Computed values

As measured, EuTiO3 (I4/mcm) has a saturation moment per atom of 1.346 μB (perovskite, slightly tetragonal at low temperature, powder, SQUID magnetometry). At the HSE06 level, antiferrodistortive EuTiO₃ shows a largest atomic moment of 6.77 μB, a magnetisation of 0.00 T and a lead of parallel spins over the best other order of -1 meV per magnetic atom.
At the r²SCAN+U+rVV10 level, V₂SCl₃ (space group C2/c) shows a largest atomic moment of 2.21 μB, a magnetisation of 0.00 T and a lead of parallel spins over the best other order of -4 meV per magnetic atom.
According to r2SCAN, NbSiO4 (space group I41/amd) has a largest atomic moment of 0.54 μB, a magnetisation of 0.00 T and a lead of parallel spins over the best other order of -13 meV per magnetic atom.
According to r²SCAN+rVV10, NaU₂Cl₆ (space group P-3) (remark: the magnetic order is undecided) has a largest atomic moment of 3.09 μB, a magnetisation of 0.38 T, a size of the spin polarisation at Fermi level of 100 % and a lead of parallel spins over the best other order of 2 meV per magnetic atom.
As measured, CaMn2O4 (orthorhombic, Pbcm) has an ordered moment of 3.6 μB (for Mn, 4.2 K). At the r2SCAN level, CaMn₂O₄ (space group Fdd2) shows a largest atomic moment of 3.15 μB, a magnetisation of 0.00 T and a lead of parallel spins over the best other order of -85 meV per magnetic atom.
According to PBE, CoWO2F4 (space group C2) has a largest atomic moment of 2.57 μB, a magnetisation of 0.28 T and a lead of parallel spins over the best other order of -5 meV per magnetic atom.
At the r2SCAN level, Ti₅O₈ (space group F-43m) (remark: the magnetic order is undecided) shows a largest atomic moment of 0.55 μB, a magnetisation of 0.23 T, a size of the spin polarisation at Fermi level of 43 % and a lead of parallel spins over the best other order of 4 meV per magnetic atom.
At the r²SCAN+rVV10 level, FeBr₂F (space group P4₂/mmc) shows a largest atomic moment of 3.69 μB, a magnetisation of 0.00 T and a lead of parallel spins over the best other order of -75 meV per magnetic atom.
In the lab, Sr2IrO4 (I41/acd) shows a saturation moment per atom of 0.02 μB (weak ferromagnetic net moment from canted spins). In the lab, Sr2IrO4 (tetragonal layered perovskite, I41/acd) shows an ordered moment of 0.36 μB (single crystal, for Ir, single-crystal neutron scattering). According to r2SCAN, Sr2IrO4 (space group I4/mmm) has a largest atomic moment of 0.42 μB, a magnetisation of 0.11 T, a size of the spin polarisation at Fermi level of 65 % and a lead of parallel spins over the best other order of 0.0 meV per magnetic atom.
At the r²SCAN+U level, Ca₂MgMo₃O₈ (space group C2/m) (remark: the magnetic order is undecided) shows a largest atomic moment of 1.75 μB, a magnetisation of 0.00 T and a lead of parallel spins over the best other order of -40 meV per magnetic atom.
At the r2SCAN level, LiCuMnS₂ (space group P4₂22) shows a largest atomic moment of 4.04 μB, a magnetisation of 0.00 T and a lead of parallel spins over the best other order of -143 meV per magnetic atom.
At the PBE level, GdPt₉ (space group Cmmm) shows a largest atomic moment of 6.91 μB, a magnetisation of 0.00 T, a size of the spin polarisation at Fermi level of 0.0 % and a lead of parallel spins over the best other order of -1 meV per magnetic atom.
According to r2SCAN, ThFe3Al2 (space group P6/mmm) has a largest atomic moment of 2.60 μB, a magnetisation of 0.00 T, a size of the spin polarisation at Fermi level of 0.0 % and a lead of parallel spins over the best other order of -75 meV per magnetic atom.
According to r2SCAN, TlCo₂PtO₆ (space group P312) has a largest atomic moment of 0.46 μB, a magnetisation of 0.00 T and a lead of parallel spins over the best other order of -1 meV per magnetic atom.
At the r²SCAN+U level, NaCa₅Fe₄O₁₀ (space group C2) shows a largest atomic moment of 3.99 μB, a magnetisation of 0.00 T and a lead of parallel spins over the best other order of -1 meV per magnetic atom.
As measured, BaMnSb2 (I4/mmm) has an ordered moment of 3.95 μB (for Mn, at 4 K, by neutron diffraction, on a single crystal). At the r²SCAN+rVV10 level, BaMnSb₂ (space group I4/mmm) shows a largest atomic moment of 4.16 μB, a magnetisation of 0.00 T, a size of the spin polarisation at Fermi level of 0.0 % and a lead of parallel spins over the best other order of -319 meV per magnetic atom.